Relaxed structures from a DFT study of W on Ga's site in GaAs (F-43m); neutral

They can include metastable forms, forms that only their symmetry keeps from distorting, and reference structures, such as a clean host or a free molecule. Many lattices were held, and may come from another functional.

A supercell with the defect (32 As, 31 Ga and 1 W atoms, net moment 1 μB), relaxed in r2SCAN:
64
Lattice="0 11.3437 0 -11.3437 0 0 0 0 11.3437" pbc="T T T"
Ga -8.498 2.839 0
Ga -2.847 2.839 0.001
Ga -5.672 5.67 0
Ga 0 5.67 0
Ga -8.497 8.5 0.001
Ga -2.847 8.5 0
Ga -5.672 11.342 0
W 0 11.342 0
As -9.942 1.41 1.412
As -4.258 1.416 1.42
As -7.083 4.253 1.422
As -1.423 4.256 1.415
As -9.921 7.083 1.416
As -4.262 7.086 1.422
As -7.086 9.923 1.42
As -1.401 9.929 1.411
Ga -8.498 0.002 2.843
Ga -5.665 2.836 2.839
Ga -0.021 2.844 2.848
Ga -8.508 5.668 2.834
Ga -2.836 5.672 2.834
Ga -11.323 8.495 2.848
Ga -5.679 8.504 2.839
Ga -2.846 11.338 2.842
As -7.082 1.42 4.258
As -1.424 1.412 4.259
As -9.925 4.25 4.254
As -4.25 4.255 4.256
As -7.094 7.084 4.256
As -1.419 7.089 4.254
As -9.92 9.927 4.259
As -4.262 9.919 4.257
Ga -8.507 2.832 5.672
Ga -2.837 2.832 5.673
Ga -5.672 5.67 5.672
Ga 0 5.67 5.672
Ga -8.507 8.507 5.673
Ga -2.837 8.507 5.671
Ga -5.672 11.342 5.672
Ga 0 11.342 5.672
As -9.92 1.412 7.086
As -4.263 1.42 7.087
As -7.094 4.255 7.088
As -1.42 4.25 7.09
As -9.925 7.089 7.091
As -4.25 7.084 7.088
As -7.082 9.919 7.086
As -1.424 9.927 7.086
Ga -2.846 0.002 8.502
Ga -11.323 2.845 8.496
Ga -5.679 2.836 8.505
Ga -8.508 5.672 8.51
Ga -2.837 5.668 8.51
Ga -5.665 8.504 8.505
Ga -0.021 8.495 8.496
Ga -8.498 11.338 8.502
As -7.086 1.416 9.924
As -1.402 1.411 9.932
As -9.921 4.256 9.929
As -4.262 4.253 9.922
As -7.083 7.086 9.922
As -1.423 7.083 9.929
As -9.942 9.929 9.932
As -4.258 9.923 9.924

A supercell with the defect (108 As, 107 Ga and 1 W atoms, net moment 1 μB), relaxed in r2SCAN:
216
Lattice="0 17.0155 0 -17.0155 0 0 0 0 17.0155" pbc="T T T"
W -17.012 0.001 -0.001
Ga -11.341 0 0
Ga -5.674 0 0
Ga -14.166 2.844 0
Ga -8.508 2.837 0
Ga -2.847 2.842 0
Ga -5.676 5.675 0.002
Ga 0.001 5.672 0
Ga -14.178 8.508 0
Ga -8.507 8.509 -0.001
Ga -2.837 8.508 0
Ga -11.339 11.341 0.002
Ga -5.676 11.341 -0.001
Ga 0 11.344 0
Ga -14.168 14.175 0
Ga -8.507 14.178 0
Ga -2.849 14.174 -0.002
As -15.613 1.414 1.409
As -9.924 1.418 1.419
As -4.262 1.42 1.421
As -12.751 4.258 1.421
As -7.092 4.256 1.42
As -1.423 4.259 1.416
As -15.597 7.09 1.418
As -9.924 7.092 1.419
As -4.256 7.09 1.418
As -12.761 9.925 1.418
As -7.091 9.924 1.419
As -1.418 9.925 1.418
As -15.593 12.758 1.416
As -9.924 12.76 1.42
As -4.263 12.758 1.421
As -12.754 15.596 1.421
As -7.092 15.597 1.418
As -1.404 15.606 1.409
Ga -14.169 0.003 2.841
Ga -8.508 0 2.837
Ga -2.848 -0.001 2.843
Ga -11.337 2.837 2.838
Ga -5.674 2.838 2.838
Ga -0.02 2.846 2.846
Ga -14.179 5.671 2.833
Ga -8.507 5.675 2.837
Ga -2.837 5.674 2.837
Ga -11.344 8.507 2.836
Ga -5.671 8.509 2.836
Ga 0 8.508 2.836
Ga -14.178 11.342 2.836
Ga -8.508 11.341 2.837
Ga -2.837 11.344 2.833
Ga -16.998 14.17 2.847
Ga -11.341 14.178 2.838
Ga -5.678 14.179 2.837
As -12.752 1.419 4.26
As -7.092 1.419 4.256
As -1.425 1.416 4.26
As -15.596 4.252 4.254
As -9.924 4.256 4.257
As -4.254 4.254 4.255
As -12.763 7.088 4.254
As -7.089 7.091 4.255
As -1.418 7.09 4.254
As -15.598 9.925 4.254
As -9.927 9.924 4.255
As -4.253 9.926 4.254
As -12.762 12.761 4.255
As -7.092 12.759 4.256
As -1.42 12.763 4.254
As -15.592 15.6 4.258
As -9.924 15.596 4.256
As -4.264 15.595 4.259
Ga -5.677 0.002 5.676
Ga 0 0 5.672
Ga -14.178 2.833 5.673
Ga -8.506 2.837 5.673
Ga -2.838 2.837 5.675
Ga -11.344 5.672 5.672
Ga -5.671 5.673 5.672
Ga -0.002 5.671 5.671
Ga -14.18 8.508 5.671
Ga -8.508 8.508 5.672
Ga -2.835 8.508 5.672
Ga -17.014 11.344 5.671
Ga -11.344 11.343 5.672
Ga -5.671 11.343 5.672
Ga -14.178 14.179 5.673
Ga -8.508 14.178 5.674
Ga -2.837 14.182 5.672
Ga -11.338 17.014 5.675
As -15.598 1.417 7.091
As -9.924 1.419 7.091
As -4.256 1.418 7.092
As -12.763 4.254 7.09
As -7.089 4.255 7.091
As -1.419 4.254 7.091
As -15.598 7.089 7.089
As -9.926 7.09 7.09
As -4.253 7.09 7.091
As -12.763 9.925 7.09
As -7.09 9.925 7.09
As -1.417 9.926 7.09
As -15.597 12.761 7.091
As -9.927 12.76 7.091
As -4.253 12.761 7.09
As -12.76 15.597 7.091
As -7.091 15.596 7.092
As -1.418 15.598 7.09
Ga -14.178 0 8.507
Ga -8.507 0.001 8.507
Ga -2.837 0 8.508
Ga -11.344 2.837 8.507
Ga -5.671 2.837 8.509
Ga 0 2.836 8.508
Ga -14.18 5.672 8.508
Ga -8.508 5.673 8.508
Ga -2.835 5.673 8.508
Ga -11.344 8.508 8.508
Ga -5.672 8.508 8.508
Ga 0 8.508 8.508
Ga -14.18 11.344 8.508
Ga -8.508 11.343 8.508
Ga -2.835 11.343 8.507
Ga -11.344 14.179 8.508
Ga -5.672 14.179 8.507
Ga 0 14.18 8.508
As -12.76 1.418 9.924
As -7.092 1.419 9.924
As -1.419 1.417 9.926
As -15.597 4.254 9.925
As -9.927 4.255 9.925
As -4.253 4.254 9.927
As -12.763 7.09 9.926
As -7.09 7.09 9.926
As -1.417 7.089 9.927
As -15.598 9.926 9.927
As -9.926 9.925 9.926
As -4.253 9.925 9.926
As -12.763 12.761 9.927
As -7.089 12.76 9.925
As -1.419 12.761 9.925
As -15.597 15.598 9.925
As -9.923 15.597 9.923
As -4.256 15.597 9.925
Ga -11.337 0.002 11.339
Ga 0.001 0 11.343
Ga -14.177 2.837 11.341
Ga -8.509 2.838 11.342
Ga -2.838 2.833 11.344
Ga -17.014 5.671 11.344
Ga -11.344 5.673 11.343
Ga -5.671 5.673 11.343
Ga -14.18 8.508 11.344
Ga -8.508 8.508 11.343
Ga -2.835 8.507 11.343
Ga -11.344 11.343 11.343
Ga -5.671 11.343 11.343
Ga -0.002 11.345 11.344
Ga -14.178 14.183 11.343
Ga -8.507 14.178 11.341
Ga -2.838 14.179 11.341
Ga -5.677 17.014 11.34
As -15.591 1.416 12.756
As -9.924 1.419 12.76
As -4.266 1.42 12.757
As -12.761 4.254 12.761
As -7.093 4.257 12.759
As -1.42 4.252 12.763
As -15.597 7.09 12.762
As -9.927 7.091 12.761
As -4.253 7.088 12.762
As -12.763 9.926 12.762
As -7.089 9.924 12.761
As -1.418 9.925 12.762
As -15.596 12.763 12.763
As -9.924 12.759 12.759
As -4.254 12.76 12.761
As -12.749 15.595 12.755
As -7.092 15.596 12.76
As -1.424 15.6 12.756
Ga -8.508 0 14.178
Ga -2.847 0.003 14.173
Ga -16.997 2.845 14.169
Ga -11.342 2.838 14.178
Ga -5.679 2.837 14.177
Ga -14.177 5.674 14.179
Ga -8.509 5.674 14.178
Ga -2.837 5.671 14.183
Ga -11.344 8.509 14.179
Ga -5.671 8.507 14.179
Ga 0 8.508 14.18
Ga -14.178 11.344 14.183
Ga -8.506 11.342 14.178
Ga -2.838 11.341 14.179
Ga -11.337 14.178 14.178
Ga -5.674 14.178 14.177
Ga -0.02 14.17 14.168
Ga -14.165 17.013 14.17
As -12.754 1.419 15.595
As -7.092 1.418 15.598
As -1.403 1.409 15.607
As -15.592 4.258 15.599
As -9.924 4.255 15.596
As -4.264 4.257 15.596
As -12.76 7.091 15.598
As -7.091 7.091 15.597
As -1.418 7.09 15.598
As -15.598 9.925 15.598
As -9.924 9.924 15.597
As -4.255 9.924 15.598
As -12.753 12.758 15.596
As -7.092 12.76 15.597
As -1.424 12.757 15.6
As -15.612 15.606 15.601
As -9.924 15.597 15.598
As -4.262 15.596 15.594
Ga -11.338 5.676 17.014

A supercell with the defect (32 As, 31 Ga and 1 W atoms, net moment 1 μB), relaxed in HSE06 with r2SCAN's correction to the forces for the k-mesh:
64
Lattice="0 11.3332 0 -11.3332 0 0 0 0 11.3332" pbc="T T T"
Ga -5.667 0 0
W 0 0 0
Ga -8.49 2.839 0.002
Ga -5.667 5.666 0
Ga 0 5.666 0
Ga -2.844 8.494 0.002
As -9.929 1.413 1.413
As -4.253 1.418 1.417
As -7.075 4.253 1.42
As -1.421 4.254 1.413
As -9.911 7.08 1.413
As -4.257 7.081 1.42
As -7.08 9.916 1.417
As -1.404 9.921 1.413
Ga -8.49 0.001 2.839
Ga -5.66 2.835 2.836
Ga -0.021 2.843 2.843
Ga -8.5 5.665 2.832
Ga -2.834 5.668 2.832
Ga -11.313 8.49 2.843
Ga -5.674 8.498 2.836
Ga -2.844 11.331 2.839
As -9.916 4.249 4.248
As -1.417 7.085 4.248
As -7.075 1.421 4.252
As -1.421 1.414 4.254
As -4.246 4.253 4.252
As -7.087 7.081 4.252
As -9.911 9.92 4.254
As -4.257 9.913 4.252
Ga -5.667 0 5.667
Ga 0 0 5.667
Ga -8.5 2.831 5.665
Ga -2.834 2.831 5.669
Ga -5.667 5.666 5.667
Ga 0 5.666 5.667
Ga -8.5 8.502 5.669
Ga -2.834 8.502 5.665
As -9.911 1.414 7.079
As -4.257 1.421 7.081
As -1.417 4.249 7.084
As -7.087 4.253 7.08
As -9.916 7.085 7.084
As -4.246 7.081 7.08
As -7.075 9.913 7.081
As -1.421 9.92 7.079
Ga -2.844 0.001 8.495
Ga -11.313 2.843 8.49
Ga -5.674 2.835 8.498
Ga -8.5 5.668 8.502
Ga -2.834 5.665 8.502
Ga -5.66 8.498 8.498
Ga -0.021 8.49 8.49
Ga -8.49 11.331 8.495
As -7.08 1.418 9.915
As -1.404 1.413 9.92
As -9.911 4.254 9.92
As -4.257 4.253 9.913
As -7.075 7.081 9.913
As -1.421 7.08 9.92
As -9.929 9.921 9.92
As -4.253 9.916 9.915
Ga -2.844 2.839 11.332
Ga -8.49 8.494 11.332

A supercell with the defect (32 As, 31 Ga and 1 W atoms, net moment 1 μB), relaxed in PBEsol with r2SCAN's correction to the forces for the k-mesh:
64
Lattice="0 11.3667 0 -11.3667 0 0 0 0 11.3667" pbc="T T T"
Ga -5.683 0.004 0.001
W -0.032 0.023 0.009
Ga -8.517 2.842 0
Ga -5.685 5.68 0.002
As -9.941 1.367 1.401
As -4.26 1.425 1.414
As -7.106 4.267 1.427
As -1.421 4.269 1.423
As -9.939 7.096 1.417
As -4.268 7.1 1.425
As -7.098 9.944 1.416
As -1.401 9.964 1.403
Ga -11.349 2.844 2.831
Ga -5.681 2.838 2.836
Ga -8.523 5.687 2.849
Ga -2.846 5.678 2.845
Ga -11.352 8.515 2.841
Ga -5.685 8.527 2.841
Ga -2.854 0.016 2.857
Ga -8.507 11.333 2.864
As -7.104 1.428 4.263
As -1.411 1.43 4.256
As -9.948 4.271 4.265
As -4.266 4.259 4.263
As -7.102 7.109 4.266
As -1.427 7.108 4.257
As -9.95 9.939 4.276
As -4.268 9.948 4.266
Ga -5.693 -0.001 5.694
Ga -0.004 0.006 5.683
Ga -8.528 2.846 5.682
Ga -2.836 2.839 5.676
Ga -5.684 5.684 5.683
Ga -0.003 5.691 5.677
Ga -8.528 8.517 5.693
Ga -2.841 8.527 5.684
As -9.946 1.426 7.098
As -4.257 1.425 7.104
As -7.099 4.259 7.101
As -1.431 4.279 7.093
As -9.947 7.092 7.107
As -4.267 7.111 7.101
As -7.118 9.945 7.117
As -1.415 9.943 7.099
Ga -8.533 0.014 8.536
Ga -5.676 2.845 8.526
Ga -11.362 2.864 8.5
Ga -8.526 5.667 8.524
Ga -2.845 5.694 8.522
Ga -11.35 8.53 8.528
Ga -5.69 8.521 8.53
Ga -2.859 11.332 8.51
As -7.095 1.428 9.943
As -1.398 1.402 9.926
As -9.948 4.262 9.949
As -4.259 4.271 9.945
As -7.106 7.091 9.941
As -1.415 7.103 9.935
As -4.27 9.938 9.954
As -9.982 9.979 10.005
Ga -2.836 2.848 11.363
Ga -0.003 5.684 11.365
Ga -8.519 8.519 11.363
Ga -2.843 8.506 11.361
